Computed values

We ran DD-PBE0+SOC on Ca incorporated on the Sr sublattice (Ca(Sr)) in cubic perovskite strontium metasilicate (1 in every 8 substituted) and found that its theoretical largest gap near EF is 5.848 eV and its theoretical energy of the lowest unoccupied state relative to the highest occupied state is 5.848 eV.

We ran DD-RSH-CAM on a neutral Fr monovacancy (V(Fr)) in PtFr2H4 (I4/mmm) (supercell size: 28 atoms) (remark: doubtful: a hybrid seldom loses a moment, so this one has probably kept a false state from its start) and found that its theoretical largest gap near EF is 4.062 eV, its theoretical energy of the lowest unoccupied state relative to the highest occupied state is 0.000 eV, its net spin magnetization integrated over the cell is 0.000 μB and its largest local magnetic moment (spin contribution) is 0.072 μB.

We ran r2SCAN0 on B substituting for Al in Sc2GaAlN4 (Cm) (1 in 4) and found that its theoretical largest gap near EF is 4.272 eV and its theoretical energy of the lowest unoccupied state relative to the highest occupied state is 4.272 eV.

When the neutral Cu interstitial (Cu(i)) in Zn4Mg2S5Se (Cm) (supercell size: 36 atoms) is calculated with HSE06 hybrid DFT, the theoretical largest gap near EF is 2.886 eV and the theoretical energy of the lowest unoccupied state relative to the highest occupied state is 0.000 eV.

When a neutral O monovacancy (V(O)) (next to 3 Sc and 1 Y) in Sc2Y4O9 (C2/m) (supercell size: 30 atoms) is calculated with HSE06 hybrid DFT, the theoretical largest gap near EF is 3.069 eV and the theoretical energy of the lowest unoccupied state relative to the highest occupied state is 2.146 eV.

We ran HSEsol on ordered In0.5Al0.5S (Ima2) and found that its theoretical largest gap near EF is 1.708 eV and its theoretical energy of the lowest unoccupied state relative to the highest occupied state is 1.708 eV.

We ran DFT (PBEsol) on the neutral O interstitial (O(i)) in TaKN2 (I-42d) (supercell size: 32 atoms) and found that its theoretical largest gap near EF is 2.652 eV and its theoretical energy of the lowest unoccupied state relative to the highest occupied state is 2.652 eV. Measurements on undoped TaKN2 (Pbca) find a band gap of 2.5 eV (powder, diffuse reflectance).

When delafossite CuYO2 (R-3m) is calculated with M05, the theoretical largest gap near EF is 5.081 eV and the theoretical energy of the lowest unoccupied state relative to the highest occupied state is 5.081 eV. In experiments on CuYO2 (phase not stated), the optical gap is 3.5 eV.